Computed values

TiNiK₂S₄ (space group C2/c) by r2SCAN+rVV10 -> largest local spin moment inside an integration sphere 1.29 Bohr magnetons
Tl4PaNp3O12 (space group R-3) by r2SCAN+U -> calculated energy band gap 1.7 eV
ScCrP (space group P-62m) by r²SCAN -> average QTAIM charge of Sc 1.51 e, average QTAIM charge of Cr 0.37 e, average QTAIM charge of P -1.88 e
Ru₂ZnSr₃O₉ (space group P3̄m1) by r²SCAN -> net magnetization 0.0 Bohr magnetons per atom
Pd₃Tl₄Cl₁₀ (space group I4̄2d) by r2SCAN+rVV10 -> calculated smallest direct gap including spin–orbit coupling (SOC) 1.24 eV
BaAuSF (space group Cmme) by r²SCAN -> r²SCAN bandgap excluding SOC 1.93 eV
AgMn₂Zr₃ (space group P4/mmm) by r²SCAN -> Zr 4d contribution to N(EF) in states per eV per Zr atom 0.87, Mn 3d contribution to N(EF) in states per eV per Mn atom 0.41, Ag 4d contribution to N(EF) in states per eV per Ag atom 0.054
CdSb₂ (space group I4₁22) by r2SCAN+rVV10 -> enthalpy of formation 0.0 eV/atom
Lu4Zn5Ge6 (space group Cmc21) by r²SCAN -> atomic volume 19 Å³/atom; vs experiment: volume = 19.25 Å³/atom (diffraction)
InNiO₃ (space group Pnma) by r2SCAN+U -> theoretical density 7.24 g/cc
Ir₂CaSrN₂ (space group P4̄m2) by HSE06 -> calculated energy band gap 0.0 eV
RhNdH₆ (space group R3̄m) by r²SCAN -> Nd 5d orbital occupancy per atom 1.7, DOS-weighted average of E − E_VBM over occupied Nd 5d states -3.10 eV, Rh 4d orbital occupancy per atom 8.2, DOS-weighted average of E − E_VBM over occupied Rh 4d states -2.54 eV, H 1s orbital occupancy per atom 1.1, DOS-weighted average of E − E_VBM over occupied H 1s states -3.57 eV
Mn₂Sc₂Ge₂C (space group C2/m) by r²SCAN -> 46 component of the elastic stiffness tensor in Voigt notation 3.6 GPa
In₅KS₈ (space group C2/m) by r2SCAN shifted to the HSE06 gap -> refractive index in the long-wavelength limit 2.49, electronic contribution to the dielectric constant 6.18, RI at 589 nm 2.67, optical birefringence (λ → ∞) 0.058, Δn at 589 nm 0.076, E_onset (direct absorption, α = 1/μm) 2.69 eV
Y2IrAs (space group Amm2) by r²SCAN -> reflection dip wavelength λ_dip 670 nm, reflectivity at the dip 39 %
NiCa₂O₄ (space group I4/mmm) by r2SCAN+U -> unscreened Drude plasma energy 2.36 eV, unscreened plasma energy (minimum over polarisation directions) 1.71 eV, lowest-energy plasmon 11.01 eV, solar absorptivity of the opaque material 68 %, VLT (10 nm film) 65 %, width of the hyperbolic frequency range 0.00 eV